Task: estimate the vdW-DF3-opt2 result for P₂S₈Zn₃ [P-4n2].
Answer: lattice constant a 7.731 Å and lattice constant c 9.138 Å
In the lab, it shows a = 7.823, c = 9.053 Å (diffraction).

Task: estimate the DFT (PBE) result for YAg [Pm-3m].
Answer: lattice constant a 3.645 Å
As measured, YAg (Pm-3m) has a = 3.619 Å (300 K).

Q: What does rVV10 give for A15 Cr₃Ga?
A: The lattice constant a is 4.612 Å.
When it is measured, a = 4.645 Å (Cr3Si type).

Task: estimate the DFT (PBEsol) result for cubic aluminum phosphide.
Answer: lattice constant a 5.471 Å
As measured, it has a = 5.467 Å.

Q: What does DFT (PBE) give for γ′-trinickel aluminide [Pm-3m]?
A: The lattice constant a is 3.568 Å.
Experimentally, it has a = 3.589 Å (L1_2, 298 K).

Task: estimate the HSEsol result for fcc Ir [Fm-3m].
Answer: lattice constant a 3.802 Å
Experimentally, it has a = 3.83 Å.

Q: What does HSE06 hybrid DFT give for Ga₃Rh [P4₂/mnm]?
A: The lattice constant a is 6.486 Å and the lattice constant c is 6.594 Å.
When it is measured, a = 6.481, c = 6.527 Å (powder XRD).

Task: estimate the optB88-vdW result for NiSO4·H2O [C2/c].
Answer: lattice constant a 6.793 Å, lattice constant b 7.668 Å, lattice constant c 7.413 Å and cell angle β 117.19 degrees
In experiments on NiSO4·H2O (C2/c), a = 6.829, b = 7.605, c = 7.463 Å (monoclinic kieserite type (alpha), single crystal, 293 K, C2/c setting, single-crystal XRD, on the paper's own axes).

Task: estimate the rev-vdW-DF2 result for tetragonal TlSe [I4/mcm].
Answer: lattice constant a 8.056 Å and lattice constant c 7.077 Å
Experiment gives it a = 8.02, c = 7 Å (tetragonal, single crystal, X-ray diffraction).

Task: estimate the SCAN result for Au₂Hf [I4/mmm].
Answer: lattice constant a 3.533 Å and lattice constant c 8.571 Å
Measurements on it find a = 3.527, c = 8.663 Å (MoSi2 type).

Task: estimate the PBE+D3 result for AlN₃Ti₄ [P6₃/mmc].
Answer: lattice constant a 2.960 Å and lattice constant c 23.202 Å
In experiments on it, a = 2.991, c = 23.4 Å (hexagonal).

Q: What does r²SCAN+D3 give for lanthanum tetraboride (LaB₄) [P4/mbm]?
A: The lattice constant a is 7.294 Å and the lattice constant c is 4.173 Å.
In experiments on it, a = 7.3, c = 4.17 Å (ThB4 type).